First-principles data

trigonal BaYP<sub>2</sub>O<sub>8</sub> (space group P-3m1), substitutional N on the O site (NO) (1-fold site), site fraction 1/24
functional: r²SCAN
unit-cell edge length a: 5.393 angstrom
lattice parameter c: 7.613 angstrom
⟨d<sub>NN</sub>⟩ at the dopant site: 1.677 angstrom
change in average atomic volume: -0.356 %

orthorhombic In<sub>2</sub>SeS (110) surface (space group Pmn2<sub>1</sub>), 11.4-Å-thick slab
functional: DFT-LDA
VBM depth below vacuum: 5.68 eV

tetragonal Pd<sub>7</sub>SnSb<sub>2</sub> (space group I4/mmm), neutral interstitial Pd (Pd<sub>i</sub>), vs. pure elements, 30 atoms/cell
functional: GGA-PBEsol
formation energy E<sub>f</sub>: -0.34 eV

V4AuCuC2 (space group P-6m2)
functional: r²SCAN
unit-cell edge length a: 2.901 angstrom
lattice parameter c: 13.01 angstrom

trigonal Pb<sub>2</sub>CdSTe<sub>2</sub> (space group P-3m1)
functional: GGA-PBEsol
remark: without LO-TO splitting
highest phonon wavenumber at q = 0 (without LO–TO splitting): 186 cm⁻¹

tetragonal VSnO<sub>4</sub> (110) surface (space group I4<sub>1</sub>md), 13.9-Å-thick slab
functional: HSE03
calculated energy gap: 0.00 eV

monoclinic FrVTe<sub>2</sub> (space group C2/c)
functional: HSE
total magnetic moment per atom: 0.50 μB per atom

tetragonal Hf<sub>3</sub>MnIr<sub>2</sub> (space group P4/mmm), neutral Ir antisite on the Mn site (IrMn), 24-atom supercell
functional: GGA-PBEsol
near-Fermi-level density of states (DOS, window half-width ≈ 0.4 eV): 0.640 states/eV per atom

monoclinic PdCu<sub>4</sub> (space group C2/m), neutral B in an interstitial position (B<sub>i</sub>), supercell size: 30 atoms, chemical potential limit: Pd-rich
functional: rev-vdW-DF2
remark: doubtful: it includes the strain energy of another functional's geometry
formation energy E<sub>f</sub>: 1.73 eV

hexagonal Hf<sub>5</sub>GaSb<sub>3</sub> (space group P6<sub>3</sub>/mcm), substitutional Pb on the Sb site (PbSb), site fraction 1/12
functional: GGA-PBEsol
near-Fermi-level density of states (DOS, window half-width ≈ 0.4 eV): 0.414 states/eV per atom

orthorhombic Ti<sub>5</sub>NbIr<sub>6</sub> (space group Immm)
functional: r²SCAN+SOC
near-Fermi-level density of states (DOS, window half-width ≈ 0.4 eV): 0.568 states/eV per atom

rhombohedral GeP (space group R-3m)
functional: r²SCAN+D3(BJ)
V/N: 21.7 Å3/atom
experiment: GeP (C2/m): volume 20.75 Å³/atom (90 K, diffraction)

orthorhombic Ga<sub>4</sub>Se<sub>3</sub>S (space group Pmc2<sub>1</sub>), neutral Ga vacancy (VGa) (site 2 of 4), 32-atom supercell
functional: GAM
remark: doubtful: the moment doesn't fit the electron count, so bands are partly filled on this k-mesh
calculated maximum bandgap in the neighbourhood of the Fermi energy: 0.972 eV
calculated highest occupied to lowest unoccupied eigenvalue gap: 0.000 eV

monoclinic La<sub>2</sub>Ag<sub>2</sub>Al<sub>3</sub> (space group C2/m), substitutional Si on the Al site (SiAl) (5-fold site), site fraction 1/12
functional: r²SCAN
near-Fermi-level density of states (DOS, window half-width ≈ 0.4 eV): 0.563 states/eV per atom

tetragonal WFeCo<sub>2</sub> (space group P4/mmm), substitutional Mn on the Fe site (MnFe), site fraction 1/8
functional: r²SCAN
unit-cell edge length a: 3.627 angstrom
lattice parameter c: 3.538 angstrom
mean distance between the dopant and its 12 nearest neighbours: 2.552 angstrom
change in average atomic volume: 3.113 %

trigonal CoAg<sub>2</sub>Cu<sub>3</sub> (11-20) surface (space group P-3m1), 8.0-Å-thick slab
functional: DFT-LDA
total magnetic moment per atom: 0.00 μB per atom